Simulation summary

| Crystal | Space group | Case | Functional | Atomic volume [Å³ per atom] | measured |
|---|---|---|---|---|---|
| Ce2SnSiO8 | I-4m2 | -1% biaxial strain in the (110) plane | SevenNet-0 (machine-learned potential) | 14 | - |
| Ru₄Co | R3̄m, No. 166 | (0001) biaxial strain, ε = +1.2% | PET-OMat-S (machine-learned potential) | 14 | - |
| SrAl₂SnO₆ | P4/mmm, No. 123 | P = 8 GPa | SevenNet-0 (machine-learned potential) | 10 | - |
| SrCuSb | P6₃/mmc, No. 194 | [0001] axis strained uniaxially by -1% | DFT-r2SCAN | 26 | - |
| Li₃N | P6/mmm, No. 191 | (0001) biaxial strain, ε = +1% | DFT-r2SCAN | 11 | unstrained Li3N (P6/mmm): volume 11.36 Å³/atom (diffraction) |
| Ba₂PbO₄ | Pbam, No. 55 | - | MACE-MPA-0 (machine-learned potential) | 19 | Ba2PbO4 (I4/mmm): volume 17.44 Å³/atom (diffraction) |
| ordered CdSe₀.₅Te₀.₅ | R3m, No. 160 | - | DFT-PBE | 33 | - |
| Zn₃O₂S | Imm2, No. 44 | - | DFT (LDA) | 13 | - |
| NbW₂CN₂ | Cm, No. 8 | (001) biaxial strain, ε = -0.75% | PET-MAD-S 1.6 (machine-learned potential) | 10 | - |
| ordered Sn₀.₅Si₀.₅O₂ | Pmn2₁, No. 31 | (001) biaxial strain, ε = -1.2% | rigid-ion Morse (force field) | 10 | - |
| fluorite-type Al2Cu | Fm-3m | - | EAM (force field) | 15 | Al2Cu (I4/mcm): volume 14.96 Å³/atom (diffraction) |
| ordered AlTe₀.₅S₀.₅ | R3̄m, No. 166 | - | PET-OMat-S (machine-learned potential) | 21 | - |
| InBPAs | R3m, No. 160 | - | DFT-r2SCAN | 19 | - |
| Ga4Se3S | R3m | - | BLYP+D3(BJ) | 24 | - |
| SrSbP | P4/nmm, No. 129 | - | DFT (LDA) | 27 | - |
| Mo2S3Se | P21/m | +1.2% biaxial strain in the (001) plane | rev-vdW-DF2 | 19 | - |
| LiScF₄ | R3̄m, No. 166 | P = 6 GPa | BLYP | 11 | - |
| B₃AlN₄ | P4̄3m, No. 215 | - | RPBE | 7 | - |
| TaCoAl | Cmmm | at 4.5 GPa | DFT-PBE | 14 | - |
| In₅GaAs₅Sb | P3m1, No. 156 | - | DFT-PBE | 30 | - |
| GeC | P6̄m2, No. 187 | - | DFT-PBE | 11 | - |
| Al₃PAsSb | P3m1, No. 156 | - | DFT-PBEsol | 24 | - |
| hcp Pt | P63/mmc | - | EAM (force field) | 15 | Pt (Fm-3m): volume 15.09 Å³/atom (diffraction) |
| YLuTa2O8 | P2 | +3% uniaxial strain along [100] | MACE-MPA-0 (machine-learned potential) | 13 | - |